{"formula": "tetragonal NbO₈TaV₂", "sg": "P4̄m2, #115", "case": "periodic 1/1 multilayer", "xc": "PBEsol", "volume [Å^3/atom]": 12.0}
{"formula": "GaS", "case": "2D sheet", "xc": "optB88-vdW", "valence band maximum below the vacuum level [eV]": 6.55}
{"formula": "trigonal Ga₂InO₆Sc", "sg": "P3̄m1, #164", "case": "periodic 1/1 multilayer", "xc": "WC", "directionally averaged hole effective mass (harmonic mean) [m0]": 2.177}
{"formula": "WVSeSTe2", "sg": "P3m1", "case": "1 + 1 superlattice", "xc": "LDA", "enthalpy of formation [eV atom⁻¹]": -0.50}
{"formula": "monoclinic Co₂GeNi₂Si₃", "sg": "Pm, #6", "xc": "PBEsol", "lattice parameter a [Å]": 5.222, "lattice parameter b [Å]": 3.155, "c-axis length [Å]": 5.788, "volumetric mass density [g/cm3]": 6.829, "average nearest-neighbor distance [Å]": 2.270, "conventional unit-cell parameter β [deg]": 90.03}
{"formula": "MoS₂", "case": "2D sheet", "xc": "LDA", "conduction band minimum below the vacuum level [eV]": 4.16}
{"formula": "trigonal CCrFeN", "sg": "P3m1, #156", "case": "periodic 1/1 multilayer", "xc": "PET-OMat-S (machine-learned potential)", "compression modulus [GPa]": 201}
{"formula": "rhombohedral Bi₂FeO₆Ru", "sg": "R3, #146", "case": "periodic 1/1 multilayer", "xc": "r2SCAN", "calculated VBM–CBM gap [eV]": 0.00}
{"formula": "monoclinic AlN₂Sc", "sg": "C2/m, #12", "xc": "PBEsol", "enthalpy of formation [eV atom⁻¹]": -1.63}
{"formula": "FeBr2", "case": "sheet, two layers, turned 180°, Br over a deeper Br", "xc": "r2SCAN+rVV10", "mean density of states in a window of roughly ±0.2 eV centred on EF [states/eV per atom]": 0.840, "spin polarisation in the vicinity of the Fermi level [%]": -100, "maximum atom-resolved spin moment [μ_B]": 3.580, "bilayer E_bind per unit area [J/m2]": 0.210}
{"formula": "trigonal Cu₂GaO₄Sc", "sg": "P3̄m1, #164", "case": "periodic 1/1 multilayer", "xc": "LDA+U", "volume [Å^3/atom]": 11.5}
{"formula": "trigonal AlGaN₂", "sg": "P3m1, #156", "case": "periodic 4/4 multilayer", "xc": "PET-OMat-S (machine-learned potential)", "volume [Å^3/atom]": 11.2}
{"formula": "orthorhombic CGe₃Pb₂Si₂", "sg": "Pmm2, #25", "xc": "r2SCAN", "volumetric mass density [g/cm3]": 6.310, "average nearest-neighbor distance [Å]": 2.255, "lattice parameter a [Å]": 3.999, "lattice parameter b [Å]": 7.105, "c-axis length [Å]": 6.488, "average distance from Pb to its 2 nearest neighbors [Å]": 2.616}
{"formula": "rutile SnO2", "sg": "P42/mnm", "xc": "PBE", "G_VRH [GPa]": 86.18, "Young's modulus E in the Hill approximation [GPa]": 222.2, "single-crystal elastic constant C11 [GPa]": 214.6, "single-crystal elastic constant C12 [GPa]": 143.8, "single-crystal elastic constant C13 [GPa]": 129.8, "single-crystal elastic constant C33 [GPa]": 384.0, "experimental value": "shear modulus 101.7 GPa, Young's modulus 233 GPa, C11 262 GPa (single crystal, ultrasonic pulse superposition), C12 177.2 GPa (single crystal), C13 155.5 GPa (cassiterite (rutile structure), 298 K), C33 449.6 GPa (single crystal)"}
{"formula": "tetragonal Se₂Sr", "sg": "I4/mmm, #139", "xc": "HSE06@PBE", "calculated VBM–CBM gap [eV]": 1.51}
{"formula": "silver subfluoride (Ag₂F)", "sg": "P3̄m1, #164", "xc": "SevenNet-0 (machine-learned potential)", "volume [Å^3/atom]": 15.6, "experimental value": "volume 14.56 Å³/atom (diffraction)"}